First-principles data

monoclinic Ge₂SeTe [#11] / rev-vdW-DF2 / E_form: -0.16 eV atom⁻¹
monoclinic Au₂PTe₃I₂ [#6] / PBEsol / E_form: -0.11 eV atom⁻¹
alpha-Si₃N₄ / PBE+D3(BJ) (remark: doubtful: it includes the strain energy of another functional's geometry) / E_form: -1.21 eV atom⁻¹ [experiment: formation enthalpy = -828.7 kJ/mol (powder, 298.15 K, fluorine combustion calorimetry)]
hexagonal Ti₃Co₃SiGe₂ [#174] / LDA / E_form: -0.76 eV atom⁻¹
CaSiO3 [R-3c] / PBE / E_form: -2.75 eV atom⁻¹ [experiment: CaSiO3 (β (wollastonite), P-1): formation enthalpy = -378.6 kcal/mol (298 K)]
monoclinic Pd₄AuAgSn₄ [#6] / PBE (remark: doubtful: it includes the strain energy of another functional's geometry) / E_form: -0.36 eV atom⁻¹
Y3TaO7 [Cmcm] / PBEsol / E_form: -3.51 eV atom⁻¹
tetragonal Na₅SrCaP₃ [#119] / PBEsol (remark: doubtful: it includes the strain energy of another functional's geometry) / E_form: -0.58 eV atom⁻¹
trigonal Ti₃SnSe₈ [#164], 2D form, 1 monolayer / LDA / E_form: -0.85 eV atom⁻¹
cubic LiCuTi₄S₈ [#216] / AM05 / E_form: -1.36 eV atom⁻¹
RuMo2IrSi8 [Cmmm] / PET-OMAD-S (machine-learned potential) / E_form: -0.30 eV atom⁻¹
orthorhombic WMoGe₂Si₂ [#65] / PET-MAD-S 1.6 (machine-learned potential) / E_form: -0.15 eV atom⁻¹